* AlScAgLiS4 (space group I-4, no. 82): hybrid DFT (HSE06) elastic stiffness constant C33 61.66 GPa, elastic stiffness constant C44 21.05 GPa, Poisson's ratio (Voigt–Reuss–Hill average) 0.353, longitudinal sound velocity vl (polycrystalline) 4.898 km/s, polycrystalline shear wave velocity 2.336 km/s, elastic-constant Debye temperature TD 279.0 K
* Zn6MgSe5Te2 (space group R3m, no. 160): DFT (r2SCAN) unit-cell parameter a 4.121 Å, cell parameter along the c axis 71.10 Å, density 5.083 g/cm³, mean nearest-neighbour distance 2.498 Å, minimum first-shell distance around Te 2.581 Å, maximum first-shell Te–neighbour separation r_max 2.681 Å
* MnNaCsH6 (space group F-43m, no. 216): DFT (LDA) net spin moment 0.33 μB per atom
* AgV7 (space group Im-3m, no. 229): DFT (PBEsol) lowest zone-centre optic mode frequency (negative when imaginary) 105.0 cm-1
* MoTi2Ge6 (space group C222, no. 21), biaxial ε∥ = +1%, (001) plane: AM05 electronic density of states near the Fermi level (within about 0.2 eV) 0.338 states/eV per atom
* CuHf6Te2 (space group P-62m, no. 189): PET-MAD-S 1.6 (machine-learned potential) (remark: without LO-TO splitting) highest optical phonon frequency at Γ 229 cm-1
* Hf6AlGa2N3 (space group C2/m): hybrid DFT (HSE06) cell volume per atom 15.5 A^3/atom
* Cu3Co3Fe2 (space group P-4m2, no. 115), [110] axis strained by +2%, remaining dimensions unchanged: DFT (PBEsol) (remark: doubtful) strain energy per atom 4.187 meV atom⁻¹
* Sn2ZnTi5 (space group I4/mmm, no. 139), constrained to the Ti5ZnGa2 lattice: DFT (PBEsol) calculated energy gap 0.00 eV
* Au3In2 (space group P-3m1): rSCAN calculated energy gap 0.00 eV
* GaIn3TeSe2S (space group Cm, no. 8), Cm site ordering, fraction of unlike pairs = 0%: r2SCAN+D3(BJ) formation energy from the elements -0.60 eV/atom
* IrV2 (space group Fd-3m, no. 227), constrained to the Cr2Ir lattice: BEEF-vdW calculated energy gap 0.00 eV; vs experiment: unstrained IrV2 (phase not stated): band gap = 0 eV (a metal, no gap)
* SnLa3O2 (space group I4/mmm, no. 139): SCAN (remark: doubtful: it includes the strain energy of another functional's geometry) formation energy from the elements -2.47 eV/atom
* copper(III) fluoride (space group C2/m, no. 12), +4.5% [010]/[001] shear strain: DFT (LDA) (remark: doubtful: a missing or small moment may come from starting with too little spin, or none) largest single-site spin moment (m_max) 0.000 μB
* C14H10As4 (space group P-1): r2SCAN+D4 calculated lowest direct bandgap 1.089 eV
* calcium acetylide (space group P-1, no. 2), relaxed from P-1 polymorph 1: DFT (PBEsol) density 2.292 g/cm³, mean nearest-neighbour distance 1.691 Å, unit-cell parameter a 3.825 Å, length of lattice vector b 3.848 Å, cell parameter along the c axis 4.001 Å, d_min(Ca–any atom) 2.550 Å; vs experiment: CaC2 (I4/mmm): density = 2.22 g/cm³ (specific gravity)
* Nb2PtS6 (space group C2/m, no. 12), biaxial ε∥ = -1.2%, (001) plane: rev-vdW-DF2 electronic density of states near the Fermi level (within about 0.2 eV) 0.164 states/eV per atom, strain energy per atom 2.453 meV atom⁻¹, mean in-plane normal stress in the tension-positive convention -1.464 GPa
* InVSbF6 (space group P3, no. 143), magnetic ordering: UUD: rev-vdW-DF2 net spin moment 0.11 μB per atom
* Au4Pt (space group Immm, no. 71): DFT (r2SCAN) electronic density of states near the Fermi level (within about 0.2 eV) 0.343 states/eV per atom
* Cs2TeO2F4 (space group I4/mmm), at 3 GPa: DFT (r2SCAN) (remark: doubtful: two programs disagree under PBEsol) cell volume per atom 19.1 A^3/atom
* rock-salt tin(II) sulfide: DFT (PBEsol) cell volume per atom 23.7 A^3/atom; vs experiment: volume = 24.39 Å³/atom (diffraction)
* GaAlRh2Fe2Ti2 (space group P-4m2, no. 115): MACE-MPA-0 (machine-learned potential) Voigt–Reuss–Hill shear modulus 92.00 GPa, Young's modulus (Voigt–Reuss–Hill average) 238.5 GPa, elastic stiffness constant C11 326.8 GPa, elastic stiffness constant C12 114.9 GPa, elastic stiffness constant C13 145.8 GPa, elastic stiffness constant C33 290.8 GPa
* Hf4Ca3SrSb8 (space group R-3m, no. 166), 4 GPa: DFT (PBEsol) electronic density of states near the Fermi level (within about 0.4 eV) 0.251 states/eV per atom
* Cu4Mg2SiGeS6Se2 (space group Cm, no. 8), 20 GPa: DSH calculated lowest direct bandgap 2.153 eV